First-principles data

We ran PET-OMat-S (machine-learned potential) on TaZr2P3 in I4/mmm and found that its enthalpy of formation is -1.04 eV/atom. We ran rVV10 on WMo3S8 in P-6m2 (-1.6% biaxial strain parallel to (0001)) (remark: without LO-TO splitting) and found that its top zone-centre optical mode is 453 cm^-1. We ran GGA-PBEsol on Ga3As2Sb in P2/m and found that its density of electronic states g(E) within roughly 0.4 eV on either side of the Fermi level is 0.495 states/eV per atom. When Co5Ni3Si2Ge2 in Pmm2 is calculated with GGA-PBE, the enthalpy of formation is -0.29 eV/atom. We ran HSE06@PBE on InAlPAs in R3m (+1% biaxial strain in the (0001) plane) and found that its calculated Eg (direct) is 1.475 eV. We ran MACE-MPA-0 (machine-learned potential) on Ni3FeSi4 in R3 and found that its lowest zone-center optical phonon frequency (negative if imaginary) is 142.9 cm^-1. When Dy2FeGe3 in P6_3/mmc is calculated with GGA-PBE, the V/N is 19.7 Å3/atom. When Ba3HfTi2O9 in Cmmm is calculated with r²SCAN, the enthalpy of formation is -3.48 eV/atom. We ran r²SCAN on In3Al5N8 in Pm (remark: without LO-TO splitting) and found that its top zone-centre optical mode is 796 cm^-1. When BeGeSb2 in R3m is calculated with GGA-PBE, the V/N is 26.1 Å3/atom. We ran HSE06@PBE on KCsClI in P4/mmm (at 2 gigapascals) and found that its calculated band gap Eg is 5.06 eV. When TaNbP2 in Cm (at 3 gigapascals) is calculated with GGA-PBE, the unit-cell parameter a is 11.83 Å, the unit-cell parameter b is 3.322 Å, the c-axis length is 6.662 Å, the ρ_calc is 8.881 g cm⁻³, the mean nearest-neighbor separation is 2.524 Å and the shortest Nb–neighbor distance in the first coordination shell is 2.522 Å. We ran GGA-PBEsol on tetragonal CaTiO3 in I4/mcm and found that its calculated Eg (direct) is 2.260 eV. In the lab, CaTiO3 (orthorhombic perovskite, Pnma) shows a smallest direct gap of 3.5 eV (Gamma-Gamma, approximate). When SnPbGe2 in Pmm2 (-0.8% biaxial strain parallel to (100)) is calculated with GGA-PBEsol, the density of electronic states g(E) within roughly 0.2 eV on either side of the Fermi level is 0.183 states/eV per atom, the E(ε) − E(0) is 0.848 meV atom⁻¹ and the average of the two in-plane principal stresses (tension taken as positive) is -0.552 GPa. When CoAg2Cu in P2/m is calculated with GGA-PBEsol, the magnetization M is 0.39 Bohr magnetons per atom. We ran LDA on YScAl2N4 in P2/m (-1.5% equibiaxial strain in (001), other strain components zero) (remark: without LO-TO splitting) and found that its top zone-centre optical mode is 718 cm^-1. We ran r²SCAN on Mg3Zn3Al4N8 in C2 and found that its unit-cell parameter a is 10.75 Å, its unit-cell parameter b is 6.781 Å, its c-axis length is 5.509 Å, its ρ_calc is 4.045 g cm⁻³, its mean nearest-neighbor separation is 1.940 Å and its conventional unit-cell parameter β is 91.46 deg. When BaPbZr2O6 in Pmm2 (+3% uniaxial strain along [001], other dimensions held) is calculated with vdW-DF (remark: doubtful), the orientationally averaged effective hole mass (harmonic average) is 1.892 mₑ. When Zn4GeSiO8 in P3m1 is calculated with GGA-PBE, the enthalpy of formation is -1.63 eV/atom. When Na2PdO6 in R-3 is calculated with HSE06, the calculated band gap Eg is 1.47 eV. When diamond-cubic Ge in Fd-3m is calculated with rVV10, the density of electronic states g(E) within roughly 0.2 eV on either side of the Fermi level is 0.055 states/eV per atom, the modulus of rigidity (Hill average) is 39.01 GPa, the Hill-averaged Young's modulus is 94.43 GPa, the elastic modulus C11 is 92.44 GPa, the elastic modulus C12 is 35.33 GPa and the elastic modulus C44 is 48.07 GPa. Measurements on it find a shear modulus of 54.5 GPa (isotropic aggregate from single-crystal data), a Young's modulus of 132 GPa, a C11 of 128.9 GPa (single crystal, 298 K), a C12 of 48.3 GPa (diamond, 300 K) and a C44 of 66.8 GPa (single crystal, 293 K, high purity). When LiNi3Cu3Sn in Amm2 is calculated with AM05, the enthalpy of formation is -0.05 eV/atom. When a sheet of MoS2 is calculated with GGA-PBEsol, the ionisation energy is 5.94 eV. We ran GGA-PBE on rutile WO2 (-0.8% biaxial strain parallel to (001)) and found that its V/N is 11.1 Å3/atom. As measured, unstrained WO2 (P21/c) has a volume of 11.09 Å³/atom (diffraction).